Calculated properties

formula, space group, method, remark, bulk modulus [GPa], lab value
rock-salt CrN, "Fm3̄m, No. 225", DFT (PBEsol), -, 278, "bulk modulus 257 GPa (powder, 300 K, synchrotron X-ray diffraction in a large-volume press)"
C54 TiSi₂, "Fddd, No. 70", vdW-DF3-opt2, -, 144, "bulk modulus 148.9 GPa (single crystal, Hill average of Nakamura's measured elastic constants)"
siderite (FeCO₃), "R3̄c, No. 167", "HSE06+D3, Reuss's bound, as under hydrostatic pressure", D3 may have made this false, 122, "bulk modulus 117 GPa (siderite, 300 K)"
perovskite KZnF₃, "Pm3̄m, No. 221", optB86b-vdW, -, 78, "bulk modulus 79.97 GPa (cubic perovskite, 295 K, adiabatic, from single-crystal elastic constants, ultrasonic pulse)"